When C3S2Cl4 (space group P-1) is calculated with r2SCAN+D4, the volumetric mass density is 2.03 g/cm³ and the decomposition energy ΔEd (compound minus competing phases) is 140 meV per atom.
We ran r²SCAN on orthorhombic CsBaBr3 (cesium barium bromide) (space group Pnma) and found that its E_form is -2.31 eV/atom.
When KNa2TlBr4 (space group Imma) is calculated with r²SCAN, the magnetic moment per atom is 0.00 μB/atom.
As measured, MoTe2 (P63/mmc) has a volume of 24.96 Å³/atom (diffraction). When 1T'-MoTe2 is calculated with r2SCAN+D4, the V/N is 26.3 A^3/atom.
When orthorhombic RbAuBr2 (rubidium gold bromide) (space group Pnma) is calculated with r2SCAN+rVV10, the calculated direct gap Eg^dir is 3.35 eV.
When triclinic C4Cl4 (space group P-1) is calculated with r2SCAN+rVV10, the magnetic moment per atom is 0.00 μB/atom.
We ran HSE06 on Sr2YSbO6 (space group P21/c) and found that its calculated direct gap Eg^dir is 5.85 eV.
We ran r2SCAN+rVV10 on orthorhombic TaO2Br (space group Cmcm) and found that its volumetric mass density is 7.11 g/cm³, its decomposition energy ΔEd (compound minus competing phases) is -15 meV per atom and its cohesive energy is 6.41 eV/atom.
We ran r²SCAN on orthorhombic Ce2Si7 (cerium silicide) (space group Cmmm) and found that its magnetic moment per atom is 0.00 μB/atom.
When ScNiAs (space group F-43m) is calculated with PBE, the V/N is 16.6 A^3/atom.
When monoclinic Ag5Zn2Fe3O10 (silver zinc iron oxide) (space group C2/m) is calculated with r²SCAN, the volumetric mass density is 6.95 g/cm³, the decomposition energy ΔEd (compound minus competing phases) is 6 meV per atom and the cohesive energy is 4.02 eV/atom.
When orthorhombic La-Gd-Au compound LaGdAu (space group Amm2) is calculated with r²SCAN, the compression modulus is 54 GPa.
We ran r²SCAN on orthorhombic Ra2PbO4 (radium lead oxide) (space group Pbam) and found that its first-step weight loss due to O2 release is 2.2 %.
When orthorhombic Th-Mn-Al compound ThMnAl (space group Imma) is calculated with r²SCAN, the E_form is -0.30 eV/atom.
When monoclinic Ba3As2S8 (space group C2) is calculated with HSE06 under pressure (with r2SCAN's cells and pressures), the HSE06 minimum direct gap deformation potential dE_g^dir/d ln V is 3.12 eV.
When orthorhombic Cs2FeAs2 (cesium iron arsenide) (space group Ibam) is calculated with r²SCAN, the volumetric mass density is 4.41 g/cm³, the decomposition energy ΔEd (compound minus competing phases) is 46 meV per atom, the cohesive energy is 2.78 eV/atom and the total DOS at the Fermi energy is 0.43 per eV per atom.
We ran r2SCAN+U on rhombohedral MnHf(BO3)2 (space group R-3) and found that its maximum local magnetic moment is 4.34 Bohr magnetons, its magnetisation μ0M is 0.00 T and its magnetic energy difference ΔE = E_other − EFM (lowest-energy other order) is -0.6 meV per magnetic atom.
We ran r2SCAN+D4 on triclinic C4N4S4 (space group P-1) and found that its E_form is 0.51 eV/atom.
We ran r²SCAN on orthorhombic Gd3Pd6Si4 (gadolinium palladium silicide) (space group Cmmm) (remark: the magnetic order is undecided) and found that its magnetic moment per atom is 0.00 μB/atom.
We ran r²SCAN on rhombohedral RhBO3 (space group R-3c) and found that its V/N is 9.0 A^3/atom.
When tetragonal CuZnVSe4 (copper zinc vanadium selenide) (space group I-4) is calculated with r2SCAN+rVV10, the shear modulus μ is 17.9 GPa and the Young's modulus is 46.9 GPa.
When tetragonal Mg-Ni-Pt-Ga compound MgNiPtGa4 (space group P4/mmm) is calculated with r²SCAN, the V/N is 15.1 A^3/atom.
When CsLiF2 (space group C2/c) is calculated with PBE, the compression modulus is 26 GPa.
We ran PBEsol on rhombohedral Ba3Lu2O6 (barium lutetium oxide) (space group R-3c) and found that its magnetic moment per atom is 0.00 μB/atom.